Computed values

With Boltzmann equation in r2SCAN, we obtain for CuZn₃InS₅ (#20) (temperature: 300) an isotropic average of the lattice thermal conductivity tensor at 300 K (Boltzmann transport, r2SCAN meta-GGA) of 12.00 W/(m·K), a r2SCAN BTE phonon thermal conductivity κ_ph in the direction of poorest heat conduction at 300 K of 10.77 W/(m·K), a r2SCAN Boltzmann-transport lattice thermal conductivity anisotropy (highest/lowest direction) at 300 K of 1.21 and a mean relative phonon linewidth at 300 K (r2SCAN) of 1.7 %.
Calculations on Ge8Se7S (P-1) with Boltzmann equation in r2SCAN+D4 yield an isotropic average of the lattice thermal conductivity tensor at 300 K (Boltzmann transport, r2SCAN meta-GGA) of 3.90 W/(m·K), an average frequency-normalised phonon broadening at 300 K from r2SCAN including dispersion interactions of 0.9 %, a r2SCAN BTE phonon thermal conductivity κ_ph in the direction of poorest heat conduction at 300 K of 1.52 W/(m·K) and a ratio of the largest to the smallest principal lattice thermal conductivity at 300 K in r2SCAN with van der Waals interactions of 4.63.
Calculations on CuBe₂GaTe₄ (#82) (temperature: 300) with Boltzmann equation in r2SCAN+rVV10 yield an isotropic average of the lattice thermal conductivity tensor at 300 K (Boltzmann transport, r2SCAN meta-GGA) of 18.95 W/(m·K), a r2SCAN BTE phonon thermal conductivity κ_ph in the direction of poorest heat conduction at 300 K of 18.01 W/(m·K), a r2SCAN Boltzmann-transport lattice thermal conductivity anisotropy (highest/lowest direction) at 300 K of 1.08, an average frequency-normalised phonon broadening at 300 K from r2SCAN including dispersion interactions of 0.7 % and an off-diagonal share of the phonon thermal conductivity at 300 K (r2SCAN including dispersion interactions) of 0.27 %.
Calculations on MgZn₄Te₅ (#82) (temperature: 300) with Boltzmann equation in r2SCAN yield an isotropic average of the lattice thermal conductivity tensor at 300 K (Boltzmann transport, r2SCAN meta-GGA) of 13.82 W/(m·K), a r2SCAN BTE phonon thermal conductivity κ_ph in the direction of poorest heat conduction at 300 K of 13.41 W/(m·K), a r2SCAN Boltzmann-transport lattice thermal conductivity anisotropy (highest/lowest direction) at 300 K of 1.05, an average phonon linewidth-to-frequency ratio at 300 K from the Boltzmann transport equation with r2SCAN of 1.01 % and a wave-like tunneling fraction of the lattice thermal conductivity at 300 K from the Boltzmann transport equation with r2SCAN of 0.86 %.
Calculations on Mg₃ZnSe₄ (#215) (temperature: 300, grain: 1) with Boltzmann equation in r2SCAN yield an isotropic average of the lattice thermal conductivity tensor at 300 K (Boltzmann transport, r2SCAN meta-GGA) of 16.21 W/(m·K), a r2SCAN BTE phonon thermal conductivity κ_ph in the direction of poorest heat conduction at 300 K of 16.21 W/(m·K), a r2SCAN Boltzmann-transport lattice thermal conductivity anisotropy (highest/lowest direction) at 300 K of 1.00, an average phonon linewidth-to-frequency ratio at 300 K from the Boltzmann transport equation with r2SCAN of 0.78 %, a wave-like tunneling fraction of the lattice thermal conductivity at 300 K from the Boltzmann transport equation with r2SCAN of 1.01 % and an orientationally averaged lattice thermal conductivity κ_lat for 1 nm grains at 300 K from the Boltzmann transport equation with r2SCAN of 0.561 W/(m·K).
Calculations on hafnon (HfSiO₄) (temperature: 300, grain: 1) with Boltzmann equation in r2SCAN yield an isotropic average of the lattice thermal conductivity tensor at 300 K (Boltzmann transport, r2SCAN meta-GGA) of 20.25 W/(m·K), a r2SCAN BTE phonon thermal conductivity κ_ph in the direction of poorest heat conduction at 300 K of 19.30 W/(m·K), a r2SCAN Boltzmann-transport lattice thermal conductivity anisotropy (highest/lowest direction) at 300 K of 1.15, an average phonon linewidth-to-frequency ratio at 300 K from the Boltzmann transport equation with r2SCAN of 1.00 %, a wave-like tunneling fraction of the lattice thermal conductivity at 300 K from the Boltzmann transport equation with r2SCAN of 1.60 % and an orientationally averaged lattice thermal conductivity κ_lat for 1 nm grains at 300 K from the Boltzmann transport equation with r2SCAN of 1.35 W/(m·K). Experiment gives it a thermal conductivity of 11 W/(m K) (polycrystal, 295 K).
With Boltzmann equation in r2SCAN, we obtain for BaZnAsF (#129) (temperature: 300, grain: 23) an isotropic average of the lattice thermal conductivity tensor at 300 K (Boltzmann transport, r2SCAN meta-GGA) of 4.13 W/(m·K), a r2SCAN BTE phonon thermal conductivity κ_ph in the direction of poorest heat conduction at 300 K of 3.17 W/(m·K), a r2SCAN Boltzmann-transport lattice thermal conductivity anisotropy (highest/lowest direction) at 300 K of 1.45, an average phonon linewidth-to-frequency ratio at 300 K from the Boltzmann transport equation with r2SCAN of 2.28 % and an orientationally averaged lattice thermal conductivity κ_lat for 23 nm grains at 300 K from the Boltzmann transport equation with r2SCAN of 2.06 W/(m·K).
With Boltzmann equation in r2SCAN, we obtain for In₃AlO₆ (#146) (temperature: 300) an isotropic average of the lattice thermal conductivity tensor at 300 K (Boltzmann transport, r2SCAN meta-GGA) of 10.37 W/(m·K), a r2SCAN BTE phonon thermal conductivity κ_ph in the direction of poorest heat conduction at 300 K of 10.26 W/(m·K), a r2SCAN Boltzmann-transport lattice thermal conductivity anisotropy (highest/lowest direction) at 300 K of 1.02 and a mean relative phonon linewidth at 300 K (r2SCAN) of 1.7 %.
With Boltzmann equation in r2SCAN, we obtain for Mg₃In₂Se₆ (#12) (temperature: 300) an isotropic average of the lattice thermal conductivity tensor at 300 K (Boltzmann transport, r2SCAN meta-GGA) of 1.18 W/(m·K), a r2SCAN BTE phonon thermal conductivity κ_ph in the direction of poorest heat conduction at 300 K of 1.03 W/(m·K), a r2SCAN Boltzmann-transport lattice thermal conductivity anisotropy (highest/lowest direction) at 300 K of 1.33, a mean relative phonon linewidth at 300 K (r2SCAN) of 6.6 % and a proportion of the phonon thermal conductivity due to interband tunnelling at 300 K in r2SCAN of 27.19 %.
With Boltzmann equation in r2SCAN+rVV10, we obtain for BaAu₂GeSe₄ (#20) (temperature: 300) an isotropic average of the lattice thermal conductivity tensor at 300 K (Boltzmann transport, r2SCAN meta-GGA) of 0.85 W/(m·K), a smallest principal value of the lattice thermal conductivity tensor at 300 K from r²SCAN with van der Waals interactions of 0.61 W/(m·K), a ratio of the largest to the smallest principal lattice thermal conductivity at 300 K in r2SCAN with van der Waals interactions of 2.16, an average frequency-normalised phonon broadening at 300 K from r2SCAN including dispersion interactions of 2.5 % and a wave-like tunneling fraction of the lattice thermal conductivity at 300 K from the Boltzmann transport equation with r2SCAN of 10.60 %.
Calculations on Y₃GaO₆ (#36) (temperature: 300, grain: 1) with Boltzmann equation in r2SCAN yield an isotropic average of the lattice thermal conductivity tensor at 300 K (Boltzmann transport, r2SCAN meta-GGA) of 5.70 W/(m·K), a r2SCAN BTE phonon thermal conductivity κ_ph in the direction of poorest heat conduction at 300 K of 4.36 W/(m·K), a r2SCAN Boltzmann-transport lattice thermal conductivity anisotropy (highest/lowest direction) at 300 K of 1.65, an average phonon linewidth-to-frequency ratio at 300 K from the Boltzmann transport equation with r2SCAN of 1.81 %, a wave-like tunneling fraction of the lattice thermal conductivity at 300 K from the Boltzmann transport equation with r2SCAN of 7.78 % and an orientationally averaged lattice thermal conductivity κ_lat for 1 nm grains at 300 K from the Boltzmann transport equation with r2SCAN of 1.00 W/(m·K).
Calculations on Mg₂HgS₃ (#36) (temperature: 300) with Boltzmann equation in r2SCAN+rVV10 yield an isotropic average of the lattice thermal conductivity tensor at 300 K (Boltzmann transport, r2SCAN meta-GGA) of 2.14 W/(m·K), a r2SCAN BTE phonon thermal conductivity κ_ph in the direction of poorest heat conduction at 300 K of 1.72 W/(m·K), a r2SCAN Boltzmann-transport lattice thermal conductivity anisotropy (highest/lowest direction) at 300 K of 1.68, an average phonon linewidth-to-frequency ratio at 300 K from the Boltzmann transport equation with r2SCAN of 2.53 % and a wave-like tunneling fraction of the lattice thermal conductivity at 300 K from the Boltzmann transport equation with r2SCAN of 8.33 %.
Calculations on 3R-CuGaO₂ (temperature: 300) with Boltzmann equation in r2SCAN yield an isotropic average of the lattice thermal conductivity tensor at 300 K (Boltzmann transport, r2SCAN meta-GGA) of 29.95 W/(m·K), a lattice thermal conductivity along the least conductive direction at 300 K (r2SCAN) of 23.54 W/(m·K), a κ_L,max/κ_L,min (r2SCAN, 300 K) of 1.82, a mean relative phonon linewidth at 300 K (r2SCAN) of 1.7 % and a wave-like tunneling fraction of the lattice thermal conductivity at 300 K from the Boltzmann transport equation with r2SCAN of 0.47 %.
With Boltzmann equation in r2SCAN+rVV10, we obtain for MgCd₂Te₃ (#44) (temperature: 300, grain: 20) an isotropic average of the lattice thermal conductivity tensor at 300 K (Boltzmann transport, r2SCAN meta-GGA) of 4.25 W/(m·K), a r2SCAN BTE phonon thermal conductivity κ_ph in the direction of poorest heat conduction at 300 K of 3.98 W/(m·K), a r2SCAN Boltzmann-transport lattice thermal conductivity anisotropy (highest/lowest direction) at 300 K of 1.16, an average phonon linewidth-to-frequency ratio at 300 K from the Boltzmann transport equation with r2SCAN of 1.78 %, a wave-like tunneling fraction of the lattice thermal conductivity at 300 K from the Boltzmann transport equation with r2SCAN of 1.87 % and an average κ_lat (r2SCAN+vdW, 300 K, grain size 20 nm) of 1.08 W/(m·K).
With Boltzmann equation in r2SCAN+rVV10, we obtain for MgZnS2 (I-42d) (temperature: 300) an isotropic average of the lattice thermal conductivity tensor at 300 K (Boltzmann transport, r2SCAN meta-GGA) of 14.68 W/(m·K), a r2SCAN BTE phonon thermal conductivity κ_ph in the direction of poorest heat conduction at 300 K of 14.39 W/(m·K), a r2SCAN Boltzmann-transport lattice thermal conductivity anisotropy (highest/lowest direction) at 300 K of 1.06, an average phonon linewidth-to-frequency ratio at 300 K from the Boltzmann transport equation with r2SCAN of 1.09 % and a wave-like tunneling fraction of the lattice thermal conductivity at 300 K from the Boltzmann transport equation with r2SCAN of 1.42 %.
Calculations on Ag₂CdZn₃Ga₂S₈ (#81) (temperature: 300) with Boltzmann equation in r2SCAN+rVV10 yield an isotropic average of the lattice thermal conductivity tensor at 300 K (Boltzmann transport, r2SCAN meta-GGA) of 3.04 W/(m·K), a r2SCAN BTE phonon thermal conductivity κ_ph in the direction of poorest heat conduction at 300 K of 2.41 W/(m·K), a r2SCAN Boltzmann-transport lattice thermal conductivity anisotropy (highest/lowest direction) at 300 K of 1.40, an average frequency-normalised phonon broadening at 300 K from r2SCAN including dispersion interactions of 1.7 % and an off-diagonal share of the phonon thermal conductivity at 300 K (r2SCAN including dispersion interactions) of 4.34 %.